Simulation summary

With HSE06+D3, we obtain for hexagonal HI2Lu [No. 194] an a-axis length of 3.913 angstrom, an average nearest-neighbor distance of 2.665 angstrom, a distance from iodine to the closest atom in its first coordination shell of 3.071 angstrom and a maximum distance from I to its first-shell neighbors of 3.071 angstrom.
With DFT-PBEsol, we obtain for orthorhombic Co5Fe3 [No. 65] an a-axis length of 5.656 angstrom, a b lattice parameter of 7.825 angstrom and a lattice parameter c of 3.913 angstrom.
Calculations on monoclinic Fe2Ni3Pt5 [No. 12] (uniaxially strained by +1% along [010]) with DFT-PBEsol yield an a-axis length of 8.389 angstrom, a b lattice parameter of 3.705 angstrom, a lattice parameter c of 8.457 angstrom, a ρ of 15.96 g/cm3, an average nearest-neighbor distance of 2.603 angstrom and a distance from nickel to the closest atom in its first coordination shell of 2.596 angstrom.
With DFT-HSE06, we obtain for tetragonal Ag2MgSe4Sn [No. 121] an a-axis length of 5.943 angstrom, a lattice parameter c of 12.49 angstrom, a ρ of 5.079 g/cm3, an average nearest-neighbor distance of 2.584 angstrom, a distance from selenium to the closest atom in its first coordination shell of 2.550 angstrom and a maximum distance from Se to its first-shell neighbors of 2.660 angstrom.
Calculations on rhombohedral AsBGa4N4 [No. 160] (at a pressure of 1 GPa) with r2SCAN+rVV10 yield an a-axis length of 3.005 angstrom, a lattice parameter c of 47.60 angstrom, a ρ of 5.628 g/cm3, an average nearest-neighbor distance of 1.866 angstrom, a distance from boron to the closest atom in its first coordination shell of 1.499 angstrom and a maximum distance from B to its first-shell neighbors of 1.499 angstrom.
With DFT-r2SCAN, we obtain for tetragonal Cu2GeTe4Zn [No. 121] an a-axis length of 6.025 angstrom, a lattice parameter c of 11.99 angstrom, a ρ of 5.919 g/cm3, an average nearest-neighbor distance of 2.580 angstrom, a distance from copper to the closest atom in its first coordination shell of 2.554 angstrom and a maximum distance from Cu to its first-shell neighbors of 2.554 angstrom. When it is measured, a = 5.999, c = 11.918 Å (powder X-ray diffraction) and the density is 6.067 g/cm³ (stannite, 300 K, X-ray).
Calculations on trigonal C4MoSi2Ta [No. 156] with DFT-r2SCAN yield an a-axis length of 3.149 angstrom, a lattice parameter c of 11.03 angstrom, a ρ of 6.678 g/cm3, an average nearest-neighbor distance of 1.952 angstrom, a distance from molybdenum to the closest atom in its first coordination shell of 2.020 angstrom and a maximum distance from Mo to its first-shell neighbors of 2.128 angstrom.
Calculations on Ir2TeSeF2 [P3m1] (P3m1 order with 50% unlike pairs) with r2SCAN+rVV10 yield an a-axis length of 3.576 angstrom, a lattice parameter c of 9.499 angstrom, a ρ of 9.929 g/cm3 and an average nearest-neighbor distance of 2.386 angstrom.